DFT results

Formula	Symmetry	System	Method	Remark	Highest optical phonon frequency at Γ [1/cm]	observed
SiGe	R-3m	+1% biaxial strain in the (0001) plane	SevenNet-l3i5 (machine-learned potential)	without LO-TO splitting	447	Si0.5Ge0.5 (diamond-type random alloy, Fd-3m): highest zone-centre phonon = 490 cm⁻¹ (film, 300 K, Raman scattering)
TiPd4AuZn2	R-3m	-	PET-MAD-S 1.6 (machine-learned potential)	without LO-TO splitting	221	-
ScGaS3	P3m1	at 1.5 GPa	PBE+D3(BJ)	without LO-TO splitting	428	-
cubic Ni2ReSn	Fm-3m, cubic	-	PBEsol	without LO-TO splitting	194	-